Within DFT (LDA), InSc2N3 (space group Pmmm, orthorhombic) is found to have a formation energy of -1.50 eV/atom.

Within DFT (LDA), Hf6NbCr2In3 (space group Cmmm) is found to have a density of states within about 0.4 eV of the Fermi level of 0.818 states/eV per atom.

Within DFT (LDA), GaAlCu4S6 (space group Cm, monoclinic) (remark: doubtful: it includes the strain energy of another functional's geometry) is found to have a formation energy of -0.64 eV/atom.

GaAgZr (space group Amm2, orthorhombic) was studied in DFT-HSE06, where its density of states within about 0.4 eV of the Fermi level equals 0.485 states/eV per atom.

Within DFT-r2SCAN, Al2KF7 (space group Cmmm, orthorhombic) is found to have a density of 3.370 g/cm³, a mean distance to the nearest neighbour of 1.912 Å, a lattice constant a of 5.935 Å, a lattice constant b of 10.40 Å, a lattice constant c of 3.608 Å and a mean distance from the Al site to its 7 nearest neighbours of 1.914 Å.

Within rev-vdW-DF2, SnAgBaNaTe2S2 (space group C2, monoclinic) is found to have a formation energy of -0.86 eV/atom.

NiBiSe (space group Pmn21) was studied in DFT-PBEsol, where its elastic Debye temperature equals 244.2 K.

ZnPtNbLi (space group F-43m, cubic) was studied in DFT-PBEsol, where its lowest optical phonon at the zone centre (negative if imaginary) equals 178.2 cm⁻¹, its mean lattice thermal conductivity at 300 K equals 15.39 W/(m K) and its mean lattice thermal conductivity at 300 K with a single isotope of each element equals 16.06 W/(m K).

Within DFT-HSE06, In2PdBa (space group Cmcm, orthorhombic) is found to have a formation energy of -0.66 eV/atom.

Within DFT (LDA), CeCoGe3 (space group I4mm) (+1% uniaxial strain along [100]) is found to have a volume of 17.2 Å³/atom. Measurements on unstrained CeCoGe3 (I4mm) find a volume of 18.34 Å³/atom (diffraction).

Al3RhMg2 (space group R-3m, rhombohedral) was studied in DFT-PBEsol, where its bulk modulus equals 97 GPa.

NaPS (space group P21/m) was studied in DFT-r2SCAN (remark: doubtful), where its lattice constant c equals 6.498 Å.

MgInTi4C2 (space group P-6m2, hexagonal) was studied in DFT (LDA), where its density of states within about 0.2 eV of the Fermi level equals 0.609 states/eV per atom.

Within DFT-r2SCAN, RuCuAl2 (space group Cmmm) is found to have a formation energy of -0.57 eV/atom.

SnCu2Au2 (space group I4mm, tetragonal) was studied in HISS, where its density of states within about 0.2 eV of the Fermi level equals 0.199 states/eV per atom.

Within DFT-HSE06, Al5P3O3 (space group Pmm2, orthorhombic) is found to have an electron effective mass of 0.39 m_e.